Simulation summary

Calculations on SrAu4CTe (space group R3m) with PW91 (remark: doubtful: it includes the strain energy of another functional's geometry) yield a ΔHf of 0.25 eV per atom.

With GGA-PBEsol, we obtain for calcite-type barium carbonate (remark: doubtful) a lattice parameter c of 19.92 Å.

With GGA-PBE, we obtain for Ca2Zr2SSe5 (space group Amm2, No. 38) a near-Fermi-level density of states (DOS, window half-width ≈ 0.2 eV) of 0.123 states/eV per atom.

Calculations on InGaAl2Sb4 (space group P-4m2, No. 115) with PET-OMAD-S+D3(BJ) (machine-learned potential) yield a volume per atom of 29.2 Å³ per atom.

Calculations on a two-dimensional (2D) nanosheet of bismuth thiobromide with HSEsol yield a theoretical lowest direct band-gap energy E_dir of 2.321 eV.

Calculations on antiperovskite Ca3PbO (space group Pm-3m, No. 221) ([110] axis strained uniaxially by -1%) with r²SCAN yield a ΔE vs. the undeformed cell of 0.970 meV atom⁻¹ and a uniaxial stress (+ tensile, − compressive) of -1.235 GPa.

Calculations on tetragonal zirconium(IV) oxide ([110]–[001] shear strain: +1.12%) with HSE06@PBE yield a theoretical lowest direct band-gap energy E_dir of 6.206 eV. As measured, ZrO2 (tetragonal, P42/nmc) has a smallest direct gap of 5.87 eV (film, nanostructure, 5 nm layers in Al2O3 nanolaminate, Al2O3 absorption subtracted, optical transmission and reflection).

Calculations on ordered PdGe0.5Si0.5 (space group Pmn2_1, No. 31) with GGA-PBEsol yield a volume per atom of 15.2 Å³ per atom.

Calculations on InNaO (space group P4/mmm, No. 123) (-1% isotropic strain within the (001) plane) with GGA-PBEsol yield a volume per atom of 16.3 Å³ per atom.

With MACE-MPA-0 (machine-learned potential), we obtain for AgPt2ScO4 (space group Immm, No. 71) (remark: doubtful: it relaxed to a cell whose proportions differ from the given one's by over 8%) a ΔHf of -1.16 eV per atom.

Calculations on HfSnS4 (space group Pc, No. 7) with MACE-MPA-0 (machine-learned potential) yield a Voigt–Reuss–Hill shear modulus of 24.28 GPa, a modulus of elasticity (Hill average) of 62.68 GPa, a VRH Poisson's ratio of 0.291, an aggregate compressional wave velocity VP of 3.813 km/s, a S-wave velocity of the polycrystalline material of 2.071 km/s and a Debye temperature (elastic) of 250.1 K.

Calculations on monoclinic Nb6C5 with GGA-PBEsol yield an average distance from the Nb site to its 5 nearest neighbors of 2.200 Å.

Calculations on La2PbTiO6 (space group R-3, No. 148) with GGA-PBEsol (remark: doubtful) yield a me* of 2.69 m₀.

With MS2, we obtain for strontium nitride bromide (space group R-3m, No. 166) a theoretical lowest direct band-gap energy E_dir of 2.187 eV.

With WC, we obtain for a two-dimensional (2D) nanosheet of tungsten(IV) telluride (uniaxial strain of -3% parallel to the shortest primitive vector) a theoretical VBM–CBM gap of 1.15 eV.

With PET-MAD-S 1.6 (machine-learned potential), we obtain for WMo2N3 (space group C2/m) a K0 of 311 GPa.

Calculations on HfZrTi2O8 (space group Cmm2, No. 35) ([100] axis strained uniaxially by +1%) with r²SCAN yield a lowest zone-centre optic mode frequency (negative when imaginary) of -76.63 cm^-1.

With GGA-PBEsol, we obtain for Hf2Nb3N5 (space group R-3m, No. 166) (5 GPa) a volume per atom of 10.7 Å³ per atom.

Calculations on MnVAsSb (space group P3m1, No. 156) with GGA-PBEsol yield a magnetic moment of 0.89 μ_B/atom.

With PBE+D3(BJ)+U, we obtain for wurtzite-derived zinc silicon nitride (+1% isotropic strain within the (001) plane) a theoretical lowest direct band-gap energy E_dir of 4.189 eV.

Calculations on ordered In0.25Ga0.75Se (space group P3m1, No. 156) (-0.5% isotropic strain within the (0001) plane) with HSE06@PBE yield a theoretical lowest direct band-gap energy E_dir of 1.352 eV.

With GGA-PBE, we obtain for BaCd2P2 (space group P-3m1) (remark: without LO-TO splitting) a highest Γ-point phonon frequency of 244 cm^-1. When it is measured, the highest zone-centre phonon is 262 cm⁻¹ (powder, Raman).

Calculations on TaMo (space group Cmmm, No. 65) with GGA-PBE yield a D_calc of 13.61 g/cc, a mean nearest-neighbor separation of 2.761 Å, a lattice parameter a of 3.232 Å, a cell length b of 4.668 Å, a lattice parameter c of 4.477 Å and an average distance from the Ta site to its 8 nearest neighbors of 2.800 Å.

With DFT-LDA, we obtain for a sheet of In4Te2SeS (remark: doubtful) a VBM depth below vacuum of 5.52 eV.

With r2SCANh, we obtain for Y2HfGeO7 (space group Cm, No. 8) (5 GPa) a theoretical lowest direct band-gap energy E_dir of 3.902 eV.

Calculations on ordered Sn0.5Ge0.5O (space group P4/nmm, No. 129) (+1.6% isotropic strain within the (001) plane) with LDA (VWN) yield a me* of 0.29 m₀.

Calculations on HfSiC2 (space group P3m1, No. 156) with SCAN (remark: doubtful: it includes the strain energy of another functional's geometry) yield a ΔHf of 0.30 eV per atom.

With r²SCAN, we obtain for ScLuBiAlO6 (space group R3, No. 146) a K0 of 164 GPa.

With DFT-LDA, we obtain for IrHf2NbO8 (space group Cmm2, No. 35) ([100] axis strained uniaxially by +1.2%) a hole conductivity effective mass (directional harmonic mean) of 1.394 m₀, a ΔE vs. the undeformed cell of 2.119 meV atom⁻¹ and a uniaxial stress (+ tensile, − compressive) of 5.186 GPa.

With GGA-PBEsol, we obtain for Ta2W3CN4 (space group P-6m2, No. 187) an elastic constant C33 of 750.2 GPa, an elastic constant C44 of 131.6 GPa, a VRH Poisson's ratio of 0.292, an aggregate compressional wave velocity VP of 6.275 km/s, a S-wave velocity of the polycrystalline material of 3.404 km/s and a Debye temperature (elastic) of 517.3 K.

Calculations on Sc2GaN3 (space group P-3m1, No. 164) with GGA-PBE yield a direction-averaged optical dielectric constant of 9.598.

With MACE-MPA-0 (machine-learned potential), we obtain for Sc4GaAlAs6 (space group P3m1, No. 156) (remark: without LO-TO splitting) a highest Γ-point phonon frequency of 316 cm^-1.